DFT results

formula & space group & system & method & computed lowest direct band-gap energy E_dir [eV] & observed \\
\hline
monoclinic Hg3Se2Te & C2 & - & evGW0@PBEsol & 0.934 & - \\
orthorhombic ordered KCl0.2I0.8 & Immm & - & PBEsol & 3.823 & - \\
hexagonal RbZnP & P-6m2 & - & SCAN & 1.101 & - \\
monoclinic NaTlZnS2 & C2/m & - & GW (G0W0 from HSE06) & 2.826 & - \\
rhombohedral ordered PbS0.4Se0.6 & R-3m & - & HISS+SOC & 0.352 & - \\
fergusonite YNbO4 & C2/c & - & r2SCAN & 4.287 & band gap = 4.55 eV (monoclinic fergusonite, powder, UV-vis diffuse reflectance) \\
tetragonal lanthanum oxide fluoride & P4/nmm & - & HSE06 & 3.798 & - \\
hexagonal PbAt2 & P63mc & - & LDA & 1.266 & - \\
zinc orthosilicate-III & - & (010) plane strained biaxially by +0.5% & DD-PBE0 & 6.306 & unstrained Zn2SiO4 (willemite, R-3): band gap = 5.4 eV \\
monoclinic Rb2AcYS4 & P2/m & in the unit cell of Rb2AcYSe4 & TPSSh & 3.455 & - \\
triclinic Rb2SeSO5 & P1 & - & evGW0@r²SCAN & 7.386 & - \\
SrCd3S4 & P4/mmm & - & HSE06 & 1.714 & - \\